1. InNi3 (P6_3/mmc), at 16 GPa: r2SCAN volume 11.7 Å³ per atom
2. BI3 (P6_3/m), at 6 GPa: PET-OMat-S+D3(BJ) (machine-learned potential) volume 27.8 Å³ per atom [experimental value: BI3 (P63/m) at ambient pressure: volume = 38.96 Å³/atom (diffraction)]
3. Si2Zr (Cmcm), uniaxial strain ε = +1.5% along [100]: PBEsol volume 16.4 Å³ per atom [experimental value: unstrained Si2Zr (Cmcm): volume = 16.79 Å³/atom (diffraction)]
4. C6H6O4 (P2_1), at 1 GPa: SevenNet-0+D3(BJ) (machine-learned potential) volume 8.8 Å³ per atom [experimental value: C6H6O4 (P21) at ambient pressure: volume = 9.73 Å³/atom (173 K, diffraction)]
5. C18H14O2S2 (P-1): r2SCAN+D3(BJ)-ATM volume 10.3 Å³ per atom [experimental value: volume = 10.94 Å³/atom (293 K, diffraction)]
6. Li2Ge4O9 (Pca21): PBEsol volume 11.5 Å³ per atom [experimental value: volume = 11.36 Å³/atom (150 K, diffraction)]
7. O6PbV2 (P-31m): r2SCAN volume 12.7 Å³ per atom
8. As2Mg2Sc (P-3m1), (10-10) plane strained biaxially by -1%: rVV10 volume 21.2 Å³ per atom
9. S3Se5Sn3V (P3m1): rev-vdW-DF2 volume 22.6 Å³ per atom
10. ordered HgSe0.5Te0.5 (P3m1): PET-OMAD-S (machine-learned potential) volume 31.7 Å³ per atom
11. CoFe3MnNi (P4mm), (001) plane strained biaxially by -1.6%: MEAM (force field) volume 11.6 Å³ per atom
12. Al4Ir3Pt (R-3m): r2SCAN volume 13.7 Å³ per atom
13. GaO3Y (Pm-3m): mBEEF volume 10.9 Å³ per atom
14. C4H9NO4Se (Pc): r2SCAN+D3(BJ) volume 9.7 Å³ per atom
15. Bi4Ca4CsK2Rb (I4mm): HSE06 volume 43.0 Å³ per atom
16. Ag2AsInTe4 (I-4): SevenNet-0+D3(BJ) (machine-learned potential) volume 32.5 Å³ per atom
17. Cu2ZnSiSe4 (Pmn21), at 1.5 GPa: MACE-MPA-0 (machine-learned potential) volume 21.4 Å³ per atom
18. Ag2F8Mg (I422): PET-MAD-S 1.6 (machine-learned potential) volume 12.9 Å³ per atom
19. Ge3TaTiV (Imm2), at 5 GPa: optB88-vdW volume 16.8 Å³ per atom
20. As2CaPt (Cmcm): PBEsol volume 20.6 Å³ per atom
21. GeO2 (C2/m): rigid-ion Morse (force field) volume 24.0 Å³ per atom [experimental value: GeO2 (P42/mnm): volume = 9.22 Å³/atom (diffraction)]
22. Al2Cu3Ta (P6_3/mmc): EAM (force field) (remark: doubtful: it relaxed to a cell whose proportions differ from the given one's by over 8%) volume 14.4 Å³ per atom
23. C7H5NO5 (P-1), -0.75% biaxial strain in the (001) plane: r2SCAN+D3(BJ)-ATM volume 9.6 Å³ per atom [experimental value: unstrained C7H5NO5 (P-1): volume = 9.91 Å³/atom (120 K, diffraction)]
24. Al2Ca2F2GeO8Si (C2): PBEsol volume 11.1 Å³ per atom
25. CrIr2Ni9 (P4/mmm): SevenNet-l3i5 (machine-learned potential) volume 11.4 Å³ per atom
26. NaSbSr (P6_3/mmc), uniaxial strain ε = -0.5% along [1-100]: HSE06 volume 31.8 Å³ per atom
27. AlPd2Y (P6_3/mmc), (0001) plane strained biaxially by +1%: BLYP volume 20.1 Å³ per atom
28. Al3BSb7Sc3 (R3m): r2SCAN volume 30.4 Å³ per atom
29. Ga3B4N6As (R3m): PBEsol volume 9.3 Å³ per atom
30. AsB2Bi (R3m), uniaxial strain ε = -2% along [11-20]: r2SCAN volume 16.8 Å³ per atom
31. Ga5RuU (P4/mmm): PET-OMat-S (machine-learned potential) volume 18.3 Å³ per atom
32. α-CoNaO2: CHGNet 0.3.0 (machine-learned potential) volume 9.8 Å³ per atom